CrAg$_2$O$_2$(10$\bar{1}$0) slab [P$\bar{3}$m1], film 7.6 angstroms in thickness | HSE12s (remark: doubtful: this k-mesh is coarse for a metal) | work function: 4.9 eV
NiNa$_2$RbO$_2$(100) slab [I4/mmm], film 9.3 angstroms in thickness | DFT-PBEsol | work function: 2.1 eV
In$_5$Nb$_2$(100) slab [P4/mbm], film 5.0 angstroms in thickness | DFT-r2SCAN | work function: 4.5 eV
ZnPt$_4$Fe(110) slab [P4/mmm], film 3.9 angstroms in thickness | DFT-HSE06 | work function: 5.2 eV
ZnIr$_3$Ru$_2$(110) slab [P4/mmm], film 7.6 angstroms in thickness | DFT-r2SCAN | work function: 5.2 eV
ZrYP$_2$(11$\bar{2}$0) slab [R$\bar{3}$m], film 13.3 angstroms in thickness | r²SCAN+SOC | work function: 3.5 eV
W$_2$B$_3$(100) slab [Imm2], film 4.5 angstroms in thickness | DFT-HSE06 (remark: doubtful) | work function: 5.1 eV
CuCo$_3$, film, in (11$\bar{2}$0) orientation,, t$_{film}$ ≈ 7 Å, surface ∥ parent {110}_cubic | DFT-HSE06 | work function: 4.4 eV
B5PAs3Sb [R3m], (11-20) surface, 5.1 Å film | DFT-r2SCAN (remark: doubtful) | work function: 5.5 eV
Hf3CuC [Cmcm], (110) surface, 6.3 Å film | HSE12 | work function: 3.1 eV
TiRh2Sn [I4/mmm], (100) surface, 6.1 Å film | DFT-r2SCAN | work function: 4.3 eV
MnW$_3$V$_4$(110) slab [P4/mmm], film 10.6 angstroms in thickness | DFT-r2SCAN | work function: 4.8 eV
NiCaSb$_2$(100) slab [P4/nmm], film 4.3 angstroms in thickness | r²SCAN+rVV10 | work function: 4.5 eV
Ru$_3$Ta$_2$(110) slab [I4/mmm], film 4.5 angstroms in thickness | rMS-RPBEl | work function: 4.3 eV
USiS(100) slab [P4/nmm], film 7.4 angstroms in thickness | DFT-r2SCAN | work function: 3.9 eV
TiZnGa, (11-20) film, about 8 Å thick, with In for the outermost Ga | DFT-HSE06 | work function: 4.5 eV
Al$_2$GaPAs$_2$(001) slab [Immm], film 22.7 angstroms in thickness | DFT-HSE06 | work function: 4.7 eV
InIr$_2$Zr(100) slab [I4/mmm], film 8.6 angstroms in thickness | DFT-PBEsol | work function: 4.2 eV
Cu$_4$Co, film, in (0001) orientation,, ≈10-Å-thick layer, film plane {111} in the underlying cubic frame, outermost Cu exchanged for Ag | MS-B86bl (remark: doubtful) | work function: 4.5 eV
TaSe$_2$ [Cmce], two-dimensional (2D) nanosheet, 2-layer-thick film | TM | work function: 5.5 eV [experiment: TaSe2 (P63/mmc): work function 5.5 eV (film, 4 layers, in-situ ultraviolet photoemission)]
CrAs$_2$(100) slab [C2/m], film 3.8 angstroms in thickness | rev-vdW-DF2+SOC | work function: 4.7 eV
CrP$_2$(100) slab [C2/m], film 17.6 angstroms in thickness | HSE03 | work function: 4.6 eV
Ni$_5$CoRh$_4$(100) slab [C2/m], film 19.1 angstroms in thickness | AM05 | work function: 4.4 eV
CuGa2Te4, (101) film, about 10 Å thick (on the ordered crystal's own axes) | AM05 | work function: 4.9 eV
SnPb$_4$SSe$_4$(010) slab [C2/m], film 6.4 angstroms in thickness | HISS | work function: 3.9 eV
PdYAs(100) slab [Pnma], film 10.4 angstroms in thickness | TASK | work function: 1.0 eV
Ta2Ru3IrAl2 [P4mm], (110) surface, 10.8 Å film | DFT-PBEsol | work function: 4.7 eV
InPt$_3$(0001) slab [P6$_3$/mmc], film 11.5 angstroms in thickness | OFR2 | work function: 5.0 eV
Fe$_2$NpSi$_2$(100) slab [I4/mmm], film 3.9 angstroms in thickness | DFT (LDA) | work function: 4.5 eV
Zr$_4$C$_2$SbS(11$\bar{2}$0) slab [P$\bar{6}$m2], film 6.8 angstroms in thickness | DFT-HSE06 | work function: 3.5 eV
Zr$_3$C$_2$(11$\bar{2}$0) slab [R$\bar{3}$m], film 6.6 angstroms in thickness | DFT (LDA) | work function: 2.8 eV
PrAgSb2 [P4/nmm], (101) surface, 8.0 Å film | DFT-PBEsol | work function: 4.5 eV